Q: What does DFT (r2SCAN) give for tetragonal FeCo3 in P4/mmm?
A: The bulk modulus is 199 GPa.

Task: estimate the r2SCAN+U result for NaMo2O4 in P-1.
Answer: bulk modulus 70 GPa

Q: What does r2SCAN+rVV10 give for NaY6Bi2MgTe6 in P3m1?
A: The bulk modulus is 48 GPa.

Task: estimate the DFT (r2SCAN) result for sulvanite-type copper tantalum selenide.
Answer: bulk modulus 38 GPa

Task: estimate the r2SCAN+D4 result for monoclinic Li2Ag4Te3 in P2/c.
Answer: bulk modulus 43 GPa

Q: What does DFT (r2SCAN) give for tetragonal ScB2C2 in P4/mbm?
A: The bulk modulus is 193 GPa.

Q: What does DFT (r2SCAN) give for Fe2GeS4 in Pnma?
A: The bulk modulus is 67 GPa.

Q: What does r2SCAN+rVV10 give for Ba7Bi3O2 in I4/mmm?
A: The bulk modulus is 38 GPa.

Task: estimate the DFT (r2SCAN) result for Al12W5N13 in I-4m2.
Answer: bulk modulus 231 GPa

Q: What does DFT-PBEsol give for hexagonal FeRu5B12 in P-62m?
A: The bulk modulus is 312 GPa.

Q: What does DFT (r2SCAN) give for orthorhombic Mg2NbO2F3 in Pmn21?
A: The bulk modulus is 79 GPa.

When CaTiO3 (Pnma) is measured, the bulk modulus is 171 GPa (high-pressure diffraction).
Q: What does DFT (r2SCAN) give for orthorhombic calcium titanium oxide?
A: The bulk modulus is 191 GPa.

Task: estimate the DFT-PBEsol result for monoclinic V3B8 in C2/m.
Answer: bulk modulus 284 GPa

Q: What does DFT-PBEsol give for LiMgAu2Sn2 in P-4m2?
A: The bulk modulus is 70 GPa.

Task: estimate the DFT (r2SCAN) result for LuCo2Si2 in I4/mmm.
Answer: bulk modulus 167 GPa

Task: estimate the DFT (r2SCAN) result for TiW3 in Fm-3m.
Answer: bulk modulus 262 GPa

Q: What does r2SCAN+rVV10 give for monoclinic B3N3H2 in P21/m?
A: The bulk modulus is 55 GPa.

Q: What does r2SCAN+U give for Mg2Ni3O8 in P63mc?
A: The bulk modulus is 163 GPa.

Task: estimate the r2SCAN+rVV10 result for Hg3Se2S in C2.
Answer: bulk modulus 25 GPa

Task: estimate the DFT (r2SCAN) result for Ag2Ge2Sb2Se5S in P21.
Answer: bulk modulus 30 GPa

Task: estimate the DFT (r2SCAN) result for BaRh3Ge2 in P6/mmm.
Answer: bulk modulus 136 GPa

Task: estimate the DFT (r2SCAN) result for hexagonal MgV2N3 in P63/mmc.
Answer: bulk modulus 271 GPa

Task: estimate the DFT-PBEsol result for orthorhombic Pr2MgSn4 in Pnma.
Answer: bulk modulus 59 GPa

Q: What does DFT (r2SCAN) give for tetragonal ZnIn2GeN4 in I-42m?
A: The bulk modulus is 158 GPa.